compound  symmetry  functional  remark  calculated band gap [eV]  measured
Rb2TaNiS4  C2/c  HSE06 hybrid DFT  -  2.56  -
Ca4SnS5  I4/mmm  r²SCAN+rVV10  -  0.52  -
Mg₂HgCdS₄  I4̄2m  DD-r²SCANH with spin-orbit coupling  -  3.18  -
Al53SbN54  R3  HSE06 hybrid DFT  -  3.19  -
Hg3O(AsO4)  P21/c  r2SCAN meta-GGA  -  1.92  -
ScTa₃O₉  P2₁/m  HSE06 hybrid DFT  -  4.94  -
BaPdSb2  Cmcm  r²SCAN+rVV10  -  0.00  -
double perovskite Sr₂CaTeO₆  -  HSE06 hybrid DFT  -  5.47  band gap = 3.75 eV (monoclinic double perovskite, ceramic, UV-vis diffuse reflectance)
Li2PoBr6  P-31m  HSE06 hybrid DFT  -  3.48  -
K₂NdBr₅  Pnma  r²SCAN+rVV10  4f levels left out  4.39  -
Bi₃O₂S₃  I4/mmm  HSE06 with spin-orbit coupling  -  0.38  -
Y36TaW5O72  P-1  HSE06 hybrid DFT  -  0.00  -
KTaB₂O₆  Pmn2₁  HSE06+D3  -  5.37  -
Cs2TiW3O12  R-3m  HSE06 hybrid DFT  -  3.86  CsTi0.5W1.5O6 (alloy, Fd-3m): band gap = 3.5 eV (diffuse reflectance)
Ca2ZnSi2O7  P-421m  r2SCAN meta-GGA  -  4.73  -
Bi2Si2O7  P21/c  HSE06 hybrid DFT  -  3.93  -
CaMgGeO₄  Pnma  HSE06 hybrid DFT  -  5.56  -
Hf₄GaN₂  Cmcm  DFT (PBEsol)  -  0.00  -
SnC2O4  C2/c  r²SCAN+rVV10  -  2.83  -
tetradymite-type Bi₂Te₂Se  -  HSE06 hybrid DFT  -  0.72  band gap = 0.3 eV (n-type)
DyCrO₃ (dysprosium chromite)  Pnma  HSE06 hybrid DFT  4f levels left out  4.43  band gap = 3.28 eV (powder, UV-Vis diffuse reflectance)
monoclinic silver dimolybdate  -  HSE06 hybrid DFT  -  3.18  Ag2Mo2O7 (P-1): band gap = 2.63 eV (diffuse reflectance)
Bi₁₆Ti₁₅WO₅₆  P1̄  HSE06 hybrid DFT  -  0.73  -
CaCuF₄  I4/mcm  HSE06 hybrid DFT  -  5.62  -